Simulation summary

[DFT-PBEsol] orthorhombic Cu2O5Sr3 (Cmmm): density of states N(E) averaged over approximately EF ± 0.2 eV = 0.220 states/eV per atom
[DFT-PBEsol] tetragonal ordered Hf0.5Zr0.25Ti0.25O2 (P-42m), (001) biaxial strain, ε = -0.5% (remark: without LO-TO splitting): highest-frequency Γ mode without LO–TO splitting = 734 1/cm
[PET-OMat-S (machine-learned potential)] tetragonal AlLaLiY (P4mm): compression modulus = 38 GPa
[DFT-PBEsol] orthorhombic RhSn2 (Pnma): V/N = 19.8 Å^3/atom [experiment: RhSn2 (I4/mcm): volume 19.25 Å³/atom (diffraction)]
[DFT-r2SCAN] tetragonal Al3HgIr4 (P4/mmm): density of states N(E) averaged over approximately EF ± 0.2 eV = 0.212 states/eV per atom
[MS0] CSi5 (C222): enthalpy of formation = 0.22 eV per atom
[DFT-HSE06] Pt2CoPdNi4Si4 (Amm2), +1% biaxial strain in the (001) plane: V/N = 12.2 Å^3/atom
[optB88-vdW] GeIn2S4 (I-4m2), on the lattice of GeBi2S4: density of states N(E) averaged over approximately EF ± 0.2 eV = 0.255 states/eV per atom
[DFT-r2SCAN] rhombohedral AuCo2Sn4 (R-3m), 10 GPa: calculated E_gap = 0.00 eV
[DFT-HSE06] hexagonal AuCuP2Sr2 (P-6m2) (remark: without LO-TO splitting): highest-frequency Γ mode without LO–TO splitting = 253 1/cm
[r2SCAN+D3(BJ)] orthorhombic Cu6Hf3TiZr2 (Cmm2) (remark: doubtful: it includes the strain energy of another functional's geometry): enthalpy of formation = -0.12 eV per atom
[DFT-r2SCAN] monoclinic AgAuBa (C2/m), -2.25% strain along [100], no Poisson relaxation: density of states N(E) averaged over approximately EF ± 0.2 eV = 0.379 states/eV per atom, ΔE vs. the undeformed cell = 3.494 meV atom⁻¹, axial stress under uniaxial loading (tensile positive) = -1.651 GPa